Computed values

Q: What does DFT (r2SCAN) give for MnPd3O8 in No. 166?
A: The number of 3d electrons per manganese atom in filled states is 4.8, the occupied Mn 3d band center relative to the valence band maximum is -3.06 eV, the number of 4d electrons per palladium atom in filled states is 7.9, the occupied Pd 4d band center relative to the valence band maximum is -3.44 eV, the number of 2p electrons per oxygen atom in filled states is 4.7 and the occupied O 2p band center relative to the valence band maximum is -2.97 eV.

Task: estimate the hybrid DFT (HSE06) result for LaOI in P4/nmm.
Answer: computed bandgap 4.6 eV
In experiments on it, the band gap is 4.82 eV (powder, diffuse reflectance).